| compound | space group | system | experimental value | theory | remark | calculated bandgap [eV] |
|---|---|---|---|---|---|---|
| Ti-Ru-Zn compound Ti3Ru4Zn | R-3m, no. 166 | (11-20) surface plane, thickness t = 4.3 Å | - | DFT (r2SCAN) | - | 0.00 |
| Ta2Se (tantalum selenide) | P4/nmm, no. 129 | two-dimensional structure, 2L | bulk Ta2Se (P4/nmm): band gap = 0 eV (a metal, no gap) | r2SCAN+D3(BJ) | - | 0.00 |
| Zr2MoRh | Fm-3m | (110) surface, 6.9 Å film | - | rev-vdW-DF2 | - | 0.00 |
| In4PAs2Sb | I-42m, no. 121 | (100) surface plane, thickness t = 9.2 Å | - | DFT (LDA) | - | 0.00 |
| Ba-Sr-Ag compound Ba2SrAg | Pnma, no. 62 | (100) surface plane, thickness t = 4.2 Å | - | hybrid DFT (HSE06) | - | 0.00 |
| Sr-Mg-Zn compound Sr2MgZn | - | (110)-cut slab, slab thickness of about 8 Å | - | DFT (r2SCAN) | - | 0.00 |
| Ta-Nb-W-Mo compound TaNb5W4Mo4 | Amm2, no. 38 | - | - | hybrid DFT (HSE06) | - | 0.00 |
| Zr5NbB5 (zirconium niobium boride) | C2/m, no. 12 | - | - | HSE03 | - | 0.00 |
| Ag2InGaTe4 | I-42m | (100) surface, 6.3 Å film | AgGa0.5In0.5Te2 (alloy, I-42d): band gap = 1.12 eV (film, 295 K, optical absorption edge) | DFT (r2SCAN) | - | 1.11 |
| Ca-Au-Ag-In compound CaAuAgIn | F-43m, no. 216 | (110) surface plane, thickness t = 9.8 Å | - | optB88-vdW | - | 0.00 |
| La3Pd | Cmcm | (110) surface, 11.0 Å film | - | hybrid DFT (HSE06) | - | 0.00 |
| Mg-Au-Ag compound Mg2Au3Ag4 | C2/m, no. 12 | (100) surface plane, thickness t = 8.7 Å | - | hybrid DFT (HSE06) | - | 0.00 |
| Zr2HfS3Se3 | R3, no. 146 | - | - | r2SCAN+D3(BJ) | - | 0.94 |
| RbNiBr3 (rubidium nickel bromide) | P6_3/mmc, no. 194 | (10-10) surface plane, thickness t = 12.5 Å | - | hybrid DFT (HSE06) | not the ground state | 3.39 |
| AgCuF3 (silver copper fluoride) | Pnma, no. 62 | (001) surface plane, thickness t = 11.0 Å | - | hybrid DFT (HSE06) | - | 2.82 |
| Hg2CdSeTe2 | Cmc2_1, no. 36 | (010) surface plane, thickness t = 7.8 Å | - | hybrid DFT (HSE06) | - | 1.58 |
| Ga2SiS | I-42d, no. 122 | (110) surface plane, thickness t = 7.8 Å | - | hybrid DFT (HSE06) | - | 1.78 |
| HfTeSe4 | C2/m, no. 12 | two-dimensional structure, 3L | - | HSE03+SOC | - | 0.94 |
| Zr-Fe-Ag compound Zr4FeAg | - | (110)-cut slab, approx. thickness 9 Å, Hf instead of the outermost Zr | - | DFT (r2SCAN) | - | 0.00 |
| SnSi3C2Ge2 | Fmm2, no. 42 | (110) surface plane, thickness t = 7.4 Å | - | DFT (r2SCAN) | - | 0.00 |
| BaAl2S4 | P4/nbm | (100) surface, 11.5 Å film | bulk BaAl2S4 (cubic, Pa-3): band gap = 4.1 eV | hybrid DFT (HSE06) | - | 4.48 |
| Y-Cu-Zn compound Y3CuZn2 | P4/mmm, no. 123 | (101) surface plane, thickness t = 13.2 Å | - | HISS | - | 0.00 |
| PbAt2 | R-3m | sheet, 2 layers | - | hybrid DFT (HSE06) | - | 2.45 |
| Sc5GeSe5 | C2/m, no. 12 | (100) surface plane, thickness t = 17.1 Å | - | hybrid DFT (HSE06) | - | 0.00 |